Computed values

Formula	Symmetry	System	Functional	Volume [Å³/atom]	experiment
orthorhombic ordered Si0.5Ge0.5O2	Cmmm, No. 65	biaxially strained by -1.5% in the (001) plane	PET-MAD-S 1.6+D3(BJ) (machine-learned potential)	8	-
rhombohedral Cu3Ni	R-3m, No. 166	biaxially strained by -1% in the (0001) plane	CHGNet 0.3.0 (machine-learned potential)	11	-
IrRhCo2	R-3m	-	DFT-PBEsol	12	-
Heusler Ni2MnSb	Fm-3m, No. 225	-	DFT-r2SCAN	14	volume 13.50 Å³/atom (diffraction)